NaMgF3 [P4/mbm] / r²SCAN / volume: 11.3 Å³/atom [experiment: NaMgF3 (Pnma): volume = 11.16 Å³/atom (100 K, diffraction)]
CuFeCl4 [P-42c] / r2SCAN+U+rVV10 / density: 3.08 g/cm³ / energy above competing phases: 71 meV/atom
PbF2 [C2/m] / GGA-PBE / magnetic moment: 0.00 μB/atom
NiCu3 [Pm-3m] / r²SCAN / volume: 11.1 Å³/atom
cubic antiperovskite Ca3BiN / r2SCAN+rVV10 / magnetic moment: 0.00 μB/atom
Hf2Ta2O9 [P-1] / HSE / calculated band gap: 4.57 eV
ZnCl2 [Pnnm] / r²SCAN / calculated band gap: 3.88 eV
HfTi2Ni9 [P63/mmc] / r²SCAN / magnetic moment: 0.00 μB/atom
LiSrAs [Pnma] / r2SCAN+rVV10 / volume: 22.9 Å³/atom [experiment: volume = 23.13 Å³/atom (295 K, diffraction)]
MgZnPo2 [I-42d] / r²SCAN / magnetic moment: 0.00 μB/atom
NaZnAs [P-6m2] / HSE / calculated least direct gap: 0.98 eV / density: 3.92 g/cm³ / energy above competing phases: 51 meV/atom
IrVO4 [Pnc2] / r2SCAN+rVV10 / density: 8.46 g/cm³ / energy above competing phases: 30 meV/atom / cohesive energy: 5.80 eV/atom
Zn2BeN2 [P63/mmc] / HSE / calculated band gap: 0.82 eV
Cs2PuF6 [P-3m1] / r²SCAN / calculated least direct gap: 1.61 eV
NaSnSb [P63mc] / GGA-PBE / density: 4.46 g/cm³ / energy above competing phases: -16 meV/atom / cohesive energy: 2.56 eV/atom / states at Fermi level: 0.09 per eV per atom
KCrVF6 [Pmmm] / r2SCAN+U / volume: 14.1 Å³/atom
Mn2OCl2 [Fdd2] / r2SCAN+U / density: 3.40 g/cm³
GdCoSi3 [Pm-3m] / r²SCAN / formation energy: 0.07 eV/atom
TiOTe [P4/nmm] / r2SCAN+rVV10 / magnetic moment: 0.00 μB/atom
Fr2MnTeO6 [C2/m] / r2SCAN+U / formation energy: -1.49 eV/atom
KMnCrSe2 [P42/mmc] / r²SCAN / density: 4.24 g/cm³ / energy above competing phases: 32 meV/atom / cohesive energy: 3.51 eV/atom
KAgHg(CN)3 [C2/m] / r2SCAN+rVV10 / density: 4.23 g/cm³ / energy above competing phases: 344 meV/atom / cohesive energy: 4.55 eV/atom
YAP (YAlO3) / GGA-PBE / shear modulus: 112 GPa / Young's modulus: 280 GPa
AcCmO3 [Pnma] / r²SCAN / volume: 17.1 Å³/atom
antiperovskite Mn3RhN [Pm-3m] / r²SCAN / magnetic moment: 0.00 μB/atom
bilayer nickelate La3Ni2O6 / r²SCAN / density: 6.90 g/cm³ / energy above competing phases: 53 meV/atom / cohesive energy: 6.25 eV/atom / states at Fermi level: 0.17 per eV per atom
GdRu4Ge4Sb2 [I-42m] / r²SCAN / formation energy: -0.43 eV/atom
ZnSiO3 [Cmme], temperature: 1200 / PET-MAD corrected by r2SCAN, by classical dynamics at 300 K / linear thermal expansion at 300 K in dynamics under a potential corrected by DFT: -5.3 10⁻⁶/K
Eu2IBrF2 [P21/m] / r2SCAN+rVV10 / calculated least direct gap: 1.25 eV
UIrIn [P-62m] / r²SCAN / magnetic moment: 0.00 μB/atom
BaMg [Pm-3m] / GGA-PBE / volume: 41.5 Å³/atom
FeO [R-3m] / r2SCANh / magnetic moment: 0.00 μB/atom